Compound	Space group	Case	lab value	Method	Remark	Result
tetragonal thallium indium diselenide	-	-	C33 83.54 GPa (single crystal, ultrasonic pulse-echo overlap), C44 11.88 GPa (single crystal, ultrasonic pulse-echo overlap), C66 11.24 GPa (single crystal, ultrasonic pulse-echo overlap)	hybrid DFT (HSE06)	-	elastic modulus C33 77.3 GPa; elastic modulus C44 9.4 GPa; elastic modulus C66 9.8 GPa
kagome-staircase nickel orthovanadate	-	-	bulk modulus 139 GPa (orthorhombic kagome staircase, 300 K, high-pressure synchrotron powder XRD)	BEEF-vdW	-	bulk modulus K 121 GPa
hexagonal close-packed zinc	-	-	shear modulus 36 GPa (hcp, polycrystal), Young's modulus 105 GPa (rolled), Poisson's ratio 0.25 (polycrystal, 295 K), C11 161 GPa (hcp, single crystal, 298 K), C12 34.2 GPa (single crystal, 298 K, adiabatic), C13 53 GPa (single crystal, 300 K)	DFT (PBE)	-	orientation-averaged shear modulus G 37.9 GPa; aggregate Young's modulus 95.4 GPa; orientation-averaged Poisson's ratio 0.260; elastic modulus C11 168 GPa; elastic modulus C12 44.4 GPa; elastic modulus C13 48.5 GPa
Na₂Ga₂GeS₆	Fdd2, no. 43	-	volume 23.31 Å³/atom (293 K, diffraction)	revPBE	-	volume per atom 25.9 Å³ per atom
iron(II) oxide	Fm-3m, no. 225	-	formation enthalpy -272.04 kJ/mol (wuestite, 298.15 K)	rVV10	-	formation energy from the elements -1.01 eV/atom
platinum diselenide	P-3m1, no. 164	-	a = 3.728, c = 5.081 Å (Cd(OH)2 type, 293 K, X-ray powder diffraction)	DFT (PBE)	it relaxed far from the starting structure	a 3.751 angstrom; cell parameter along the c axis 6.499 angstrom
TmPO4	I41/amd	-	volume 11.62 Å³/atom (diffraction)	B3LYP	-	volume per atom 11.8 Å³ per atom
montebrasite (LiAl(PO₄)(OH))	-	-	a = 5.18, b = 7.15, c = 5.04 Å (triclinic montebrasite, structure determination from earlier work, on the paper's own axes)	BLYP	-	a 5.119 angstrom; unit cell dimension b 5.284 angstrom; cell parameter along the c axis 7.191 angstrom; α 106.60 deg; unit-cell angle β 109.30 deg; lattice angle γ 97.82 deg
tungsten oxytetrachloride	I4, no. 79	-	volume 23.94 Å³/atom (diffraction)	vdW-DF-cx	-	volume per atom 24.1 Å³ per atom
CsSbSe₂	P2₁/c, no. 14	-	-	rev-vdW-DF2	-	formation energy from the elements -0.73 eV/atom
strontium thiogallate	Fddd, no. 70	single point on the r2SCAN geometry	band gap 4.4 eV (orthorhombic)	LC-ωPBE	-	calculated band-gap energy 8.94 eV
RbY(TeO3)2	Pnma	-	volume 17.90 Å³/atom (298 K, diffraction)	DFT (PBE)	-	volume per atom 19.6 Å³ per atom
Ir3Ge7-type molybdenum antimonide	-	-	-	r2SCAN+rVV10	-	m_spin(Mo) 0.00 μ_B
YAG (YAG)	-	single point on the r2SCAN geometry	band gap 6.5 eV (garnet, 298 K)	G₀W₀@PBE	-	calculated smallest valence-to-conduction band separation at the same k-point 7.16 eV
TiMn2	P63/mmc	-	a = 4.831, c = 7.939 Å (MgZn2 type, X-ray diffraction)	DFT (PBEsol)	-	cell parameter along the c axis 7.728 angstrom
Mn4Nb2O9	P-3c1	-	ordered moment 5 μB (ordered corundum, for Mn)	RPBE	-	m_spin(Mn) 4.06 μ_B